Simulation summary

- hcp aluminum [P6_3/mmc, #194]: HISS average volume per atom 16.2 Å³/atom [experimental value: Al (Fm-3m): volume 16.41 Å³/atom (diffraction)]
- AlIn2N3 [Imm2]: PBEsol average volume per atom 13.6 Å³/atom
- VCo [P2/m, #10]: PBEsol average volume per atom 11.3 Å³/atom
- LaPdGaAl2 [Imm2, #44]: MACE-MPA-0 (machine-learned potential) average volume per atom 20.5 Å³/atom
- ZnAlBO4 [I-4]: PBEsol average volume per atom 10.1 Å³/atom
- V2NSb [P63/mmc]: HISS+SOC average volume per atom 13.3 Å³/atom
- Zr6Ga2P [P-62m]: r2SCAN average volume per atom 20.0 Å³/atom
- tetragonal germanium arsenide: LDA average volume per atom 19.7 Å³/atom
- LiLuNiSn [F-43m]: MACE-MPA-0 (machine-learned potential) average volume per atom 16.8 Å³/atom
- Sc6WO12 [R-3, #148]: vdW-DF2 average volume per atom 12.1 Å³/atom [experimental value: volume 11.64 Å³/atom (diffraction)]
- ScInAl2N4 [P-4m2, #115], biaxially strained by +0.8% in the (001) plane: PBEsol average volume per atom 12.6 Å³/atom
- TiNbB2 [Pm, #6]: rev-vdW-DF2 average volume per atom 11.0 Å³/atom
- Rb2YScS4 [P2/m, #10]: vdW-DF2 average volume per atom 27.3 Å³/atom
- Ba3Cd3SbAs2H3 [R3, #146]: TM average volume per atom 23.2 Å³/atom
- MnNi2Ga [Fm-3m]: N12 average volume per atom 11.6 Å³/atom
- Si3C [P-3m1, #164], uniaxial strain ∥ [11-20]: +3%: CHGNet 0.3.0 (machine-learned potential) (remark: doubtful: it relaxed to a cell whose proportions differ from the given one's by over 8%) average volume per atom 14.1 Å³/atom
- Ti2Ge [I4/mcm, #140]: PBEsol average volume per atom 15.8 Å³/atom
- AgHg2TlTe4 [I-42m]: PBEsol average volume per atom 34.3 Å³/atom
- MgZn3STe3 [Amm2, #38]: HSE06 average volume per atom 27.7 Å³/atom
- Lu2WO6 [I-42m, #121]: HSE06 average volume per atom 13.7 Å³/atom [experimental value: Lu2WO6 (P2/c): volume 11.96 Å³/atom (300 K, diffraction)]
- Na2AlGaS4 [I-4, #82]: LDA average volume per atom 21.4 Å³/atom
- zinc-blende cadmium telluride: r2SCAN average volume per atom 35.2 Å³/atom [experimental value: volume 34.01 Å³/atom (diffraction)]
- AgPS [Pnma, #62], at a pressure of 4.5 GPa: SevenNet-0 (machine-learned potential) average volume per atom 19.5 Å³/atom
- In5NAs3Sb [R3m], at 2 GPa: r2SCAN average volume per atom 26.1 Å³/atom
- ZrAlC2 [P4/mmm]: PBEsol average volume per atom 11.5 Å³/atom
- Ca6S5Se [C2/m], at 2 GPa: PET-OMAD-S (machine-learned potential) average volume per atom 22.1 Å³/atom
- VAu [P2_1/m, #11]: PBEsol average volume per atom 15.1 Å³/atom
- Al2O3 (aluminium oxide) [P6_3/mmc, #194]: SCAN+rVV10 average volume per atom 9.0 Å³/atom [experimental value: Al2O3 (R-3c): volume 8.49 Å³/atom (298 K, diffraction)]
- HgCd3S2Te2 [P3m1, #156]: PBEsol average volume per atom 29.3 Å³/atom
- MgPtCuIn [F-43m, #216]: HSE06 average volume per atom 16.4 Å³/atom
- BeZnTe2 [P3m1], -0.75% biaxial strain in the (0001) plane: r2SCAN average volume per atom 25.3 Å³/atom
- GeSi3 [P3m1], at 8 GPa: GFN1-xTB (tight binding) average volume per atom 20.9 Å³/atom